{"formula": "Ba3Hf2ZrO9", "sg": "P-3m1", "xc": "r2SCAN meta-GGA", "calculated bandgap [eV]": 3.97}
{"formula": "TiCu", "sg": "P-6m2", "case": "at 10 GPa", "xc": "DFT (PBE)", "calculated bandgap [eV]": 0.00}
{"formula": "Zr3Si3N8", "sg": "R3", "case": "-2.4% biaxial strain in the (0001) plane", "xc": "HSE06@PBE", "calculated bandgap [eV]": 3.92}
{"formula": "Pt2Ni2GeSi3", "sg": "Pm", "case": "uniaxially strained by +1% along [010]", "xc": "DFT (PBE)", "calculated bandgap [eV]": 0.00}
{"formula": "Ta3C2Si", "sg": "P6_3/mmc", "xc": "r2SCAN meta-GGA", "calculated bandgap [eV]": 0.00}
{"formula": "Sn3SeTe2", "sg": "P-3m1", "case": "ε_biax = -2.25% in the (0001) plane", "xc": "PBE0", "calculated bandgap [eV]": 0.00}
{"formula": "rutile magnesium fluoride", "sg": "P4_2/mnm", "case": "Pnnm before geometry optimization", "xc": "GW (G0W0@LDA)", "calculated bandgap [eV]": 12.14, "experiment": "optical gap = 11.8 eV (single crystal)"}
{"formula": "LiTaF3", "sg": "P6_3/mmc", "xc": "DFT (PBE)", "calculated bandgap [eV]": 0.00}
{"formula": "SnSi4", "sg": "R3m", "case": "ε_biax = -0.75% in the (0001) plane", "xc": "r2SCAN meta-GGA", "calculated bandgap [eV]": 0.18}
{"formula": "ScInN2", "sg": "R-3m", "case": "ε_biax = -1.6% in the (0001) plane", "xc": "HSE03", "calculated bandgap [eV]": 2.76}
{"formula": "Mg2SSe", "sg": "R3m", "xc": "HSE06 hybrid DFT", "calculated bandgap [eV]": 3.75}
{"formula": "lithium zinc antimonide", "sg": "P4/nmm", "case": "+1.5% biaxial (100) strain at constant perpendicular cell length", "xc": "r2SCAN meta-GGA", "calculated bandgap [eV]": 0.00}
{"formula": "PbCaTi2O6", "sg": "I-42m", "xc": "HSE06 hybrid DFT", "calculated bandgap [eV]": 2.97}
{"formula": "rock-salt NaBr", "sg": "Fm-3m", "case": "at 4 GPa", "xc": "GW (G0W0@PBE)", "calculated bandgap [eV]": 6.86, "experiment": "NaBr (Fm-3m) at ambient pressure: band gap = 7.1 eV"}
{"formula": "wurtzite cadmium telluride", "case": "under uniaxial strain of +1.5% in the [1-100] direction, other dimensions fixed", "xc": "r²SCAN0", "calculated bandgap [eV]": 2.55, "experiment": "CdTe (P63mc): band gap = 1.47 eV (film, UV-Vis absorption)"}
{"formula": "K2AuSbCl6", "sg": "Fm-3m", "xc": "rev-vdW-DF2", "remark": "doubtful: the gap is so narrow that the bands may be crossed or inverted", "calculated bandgap [eV]": 0.11}
{"formula": "GaScIn2N4", "sg": "Cm", "xc": "GW (G0W0@PBEsol)", "calculated bandgap [eV]": 1.69}
{"formula": "Mg2CdZnS4", "sg": "Pm", "case": "ε_biax = +2.25% in the (010) plane", "xc": "DFT (PBE)", "calculated bandgap [eV]": 1.91}
{"formula": "K2NiF4-type Sr2ZrO4", "case": "ε_biax = -4.5% in the (001) plane", "xc": "GW (G0W0@PBE)", "calculated bandgap [eV]": 5.54}
{"formula": "Cd2Zn2S3Se", "sg": "P3m1", "xc": "DFT (PBE)", "calculated bandgap [eV]": 0.77}
{"formula": "Sn2SSe", "sg": "Amm2", "case": "under 1 GPa", "xc": "RPBE", "calculated bandgap [eV]": 0.40}
{"formula": "Rb2PbO3", "sg": "Cmcm", "xc": "HSE06 hybrid DFT", "calculated bandgap [eV]": 2.79}
{"formula": "In4Al2P5As", "sg": "Pmm2", "xc": "DFT (PBEsol)", "calculated bandgap [eV]": 1.06}
{"formula": "PbLa2ZrO6", "sg": "P2_1/c", "xc": "DFT (PBEsol)", "calculated bandgap [eV]": 1.06}
{"formula": "tin diselenide", "case": "nanosheet, in the SnS2 lattice", "xc": "DFT (PBE)", "calculated bandgap [eV]": 0.63}
{"formula": "bulk Janus 3R-MoSSe", "xc": "GW (G0W0@PBE)", "calculated bandgap [eV]": 1.00, "experiment": "MoSSe (Janus 1H monolayer, P3m1): optical gap = 1.75 eV (monolayer, 77 K, photoluminescence)"}
{"formula": "Sn7Ge3Si2", "sg": "P3m1", "xc": "DFT (PBEsol)", "calculated bandgap [eV]": 0.00}
{"formula": "ScAlN2", "sg": "P3m1", "case": "in the InAlN2 lattice", "xc": "HSE06 hybrid DFT", "calculated bandgap [eV]": 4.20}
{"formula": "PZT 50/50", "sg": "I4/m", "case": "ε_biax = -1% in the (110) plane", "xc": "DFT-LDA", "calculated bandgap [eV]": 1.97}
{"formula": "TiTa3Ru4", "sg": "Cmmm", "xc": "DFT (PBEsol)", "calculated bandgap [eV]": 0.00}
{"formula": "Ba2STe", "sg": "R-3m", "case": "ε_biax = +0.75% in the (0001) plane", "xc": "HSE06@PBE", "calculated bandgap [eV]": 2.35}
{"formula": "Ca4SbI5", "sg": "I4/mmm", "xc": "r²SCAN+D4", "calculated bandgap [eV]": 2.09}